Simulation summary

SevenNet-l3i5 (machine-learned potential) run on ZnSiPAs (R3m), -3% biaxial strain in the (0001) plane finished: volume per atom = 20.1 A^3/atom
GGA-PBEsol run on NbNO (I41md) finished: theoretical density = 5.237 g cm⁻³, average nearest-neighbor distance = 1.935 Å, lattice constant a = 3.908 Å, unit-cell parameter c = 10.21 Å, min. NN distance for Nb = 1.921 Å
PET-OMat-S (machine-learned potential) run on tetragonal Mn2Sb (P4/nmm), +1.5% axial strain in the [001] direction finished: volume per atom = 17.0 A^3/atom; vs measured: unstrained Mn2Sb (P4/nmm): volume 18.17 Å³/atom (diffraction)
BLYP+U run on cubic HgNiF3 (Pm-3m), alternating spin-up and spin-down (111) planes (remark: doubtful: it includes the strain energy of another functional's geometry) finished: total energy relative to the FM-initialised calculation = 8.62 meV per Ni atom
GGA-PBE run on SrY2Si2 (P4mm), +1% uniaxial strain along [001] finished: lattice constant a = 5.164 Å, unit-cell parameter c = 6.922 Å, theoretical density = 2.893 g cm⁻³, average nearest-neighbor distance = 2.869 Å, shortest Si–neighbor distance in the first coordination shell = 2.781 Å, longest center-to-vertex distance in the Si coordination polyhedron = 3.037 Å
r²SCAN run on trigonal ordered Cd0.5Zn0.5S0.5Se0.5 (P3m1) finished: hole effective mass (harmonic mean over directions) = 0.389 m_0
DFT-LDA run on hexagonal CdRbCl3 (P63mc), constrained to the RbCdBr3 lattice (remark: doubtful: the cells may differ in a second way, such as a distortion that only some of them made, so their differences needn't come from the stated change) finished: hole effective mass (harmonic mean over directions) = 1.388 m_0
PBE+D3(BJ) run on monoclinic PtTaS4 (P2/m), pressure: 6 GPa finished: lattice constant a = 5.141 Å, b-axis length = 3.435 Å, unit-cell parameter c = 5.838 Å, theoretical density = 8.124 g cm⁻³, average nearest-neighbor distance = 2.412 Å, average nearest-neighbor distance at the 3-coordinate S site = 2.426 Å
GGA-PBEsol run on rhombohedral ScY3O6 (R3), under biaxial strain of +1% in the (10-10) plane finished: unit-cell parameter c = 14.83 Å, theoretical density = 4.953 g cm⁻³, average nearest-neighbor distance = 2.162 Å, shortest O–neighbor distance in the first coordination shell = 2.094 Å, longest center-to-vertex distance in the O coordination polyhedron = 2.357 Å, ε⊥ (normal to the (10-10) plane) = -0.836 %
GGA-PBEsol run on cubic ordered Sn0.5Ge0.5 (F-43m) finished: formation energy = 0.03 eV/atom
TPSS run on tetragonal NbO2 (I41/amd), +3% axial strain in the [001] direction finished: density of states within about 0.2 eV of the Fermi energy = 0.252 states/eV per atom
GGA-PBEsol run on orthorhombic HgCu2SiTe4 (Aem2) (remark: doubtful: the gap is so narrow that the bands may be crossed or inverted) finished: calculated energy gap = 0.05 eV
PBE+rVV10L run on tetragonal ordered Sr0.5Ca0.5MnO3 (P4/mmm) (remark: not the ground state; doubtful) finished: density of states within about 0.2 eV of the Fermi energy = 0.188 states/eV per atom, spin polarisation of the electronic states near the Fermi level = 92.99 %
DFT-LDA run on rhombohedral BiSb (R3m) finished: calculated energy gap = 0.00 eV
r²SCAN run on orthorhombic SnPb3Se2Te2 (Pmmm) finished: formation energy = -0.49 eV/atom
MS2 run on orthorhombic VGeO4 (Cmmm) finished: magnetic moment = 0.17 μB/atom